Simulation summary

monoclinic ordered Cs0.5Rb0.5H2N (space group Pm, No. 6), under biaxial strain of +3% in the (001) plane, other dimensions fixed / LAK / computed Eg^dir 2.294 eV
tetragonal silver gallium scandium sulfide (Ag2GaScS4) (space group I-4, No. 82) / PBEsol0 / computed Eg^dir 3.687 eV
rutile-type ZrO2 (space group P42/mnm), at 6 GPa / HSEsol / computed Eg^dir 5.322 eV [lab value: ZrO2 (monoclinic, P21/c) at ambient pressure: smallest direct gap = 5.3 eV (electron energy loss spectroscopy)]
orthorhombic ordered LiTa0.5Nb0.5O3 (space group Imm2, No. 44) / HSE06 / computed Eg^dir 4.098 eV
monoclinic Al2NP (space group Cm, No. 8) / LDA (remark: doubtful: the gap is so narrow that the bands may be crossed or inverted) / computed Eg^dir 0.161 eV
InAlAsSb (space group P2221) / LDA / computed Eg^dir 0.225 eV
Sn5Si3 (space group P-43m) / GW (G0W0@HSE06) / computed Eg^dir 0.434 eV
tetragonal Rb2Ca2SbBi (space group P4mm, No. 99), +1.5% [100] uniaxial strain / LDA / computed Eg^dir 1.378 eV